Computed values

- Mg<sub>4</sub>Ag<sub>2</sub>Au<sub>4</sub>InPb [P2/m, no. 10]: PET-OMat-S (machine-learned potential) softest optical mode frequency at q = 0 (negative if unstable) 34.97 cm⁻¹
- Nb<sub>2</sub>WO<sub>8</sub> [Cm, no. 8]: DFT-PBEsol electronic DOS in a window of about ±0.4 eV centered on the Fermi energy 0.058 states/eV per atom
- Mg<sub>6</sub>Si<sub>2</sub>NF [Fm-3m, no. 225], (111) plane strained biaxially by +1.6%: BLYP energy difference ΔE with respect to the unstrained lattice 3.096 meV/atom, average in-plane stress (tensile positive) 1.828 GPa
- LaInHgSe<sub>3</sub> [Cmcm, no. 63]: DFT-HSE06 calculated smallest direct gap 1.632 eV
- carbon diselenide [R-3c, no. 167]: HSE06+D3 V/N 34.2 Å^3/atom
- C<sub>6</sub>H<sub>5</sub>I<sub>2</sub>N [P2<sub>1</sub>2<sub>1</sub>2<sub>1</sub>, no. 19], (010) plane strained biaxially by +2%: CHGNet 0.3.0+D3(BJ) (machine-learned potential) (remark: doubtful: it relaxed to a cell whose proportions differ from the given one's by over 8%) V/N 14.4 Å^3/atom; vs lab value: unstrained C6H5I2N (P212121): volume 14.58 Å³/atom (200 K, diffraction)
- chalcopyrite copper gallium sulfide: DFT-r2SCAN conduction-band effective mass 0.17 m_0; vs lab value: electron mass 0.13 m_e (phase-shift-difference)
- CrGa [Fd-3m]: DFT-r2SCAN largest on-site spin moment 3.334 μB
- RbFeGaF<sub>6</sub> [P312, no. 149]: MACE-MPA-0 (machine-learned potential) (remark: without LO-TO splitting) maximum zone-center phonon frequency (no LO-TO splitting) 478 cm⁻¹
- CsRb<sub>2</sub>MnO<sub>4</sub> [I-42m, no. 121]: PET-OMat-S (machine-learned potential) V/N 22.6 Å^3/atom
- NiIrGe<sub>2</sub> [P2<sub>1</sub>/m, no. 11]: PET-OMat-S (machine-learned potential) formation energy -0.18 eV per atom
- BaScCuSe<sub>3</sub> [Cmcm, no. 63], +3% strain applied along the [100] axis: DFT-r2SCAN orientationally averaged effective hole mass (harmonic average) 0.489 m_0, energy difference ΔE with respect to the unstrained lattice 6.263 meV/atom, uniaxial tensile stress (negative in compression) 2.800 GPa
- PdPt [Cmmm]: PET-OMat-S (machine-learned potential) (remark: doubtful: the cells may differ in a second way, such as a distortion that only some of them made, so their differences needn't come from the stated change) formation energy -0.01 eV per atom
- W6CoMn2Ni3 [P4mm]: DFT-PBEsol formation energy 0.11 eV per atom
- V4Pt5Pd [P4/mmm]: DFT-r2SCAN formation energy -0.55 eV per atom
- RuMoTa4C2N4 [Cm]: DFT-PBEsol electronic DOS in a window of about ±0.4 eV centered on the Fermi energy 0.432 states/eV per atom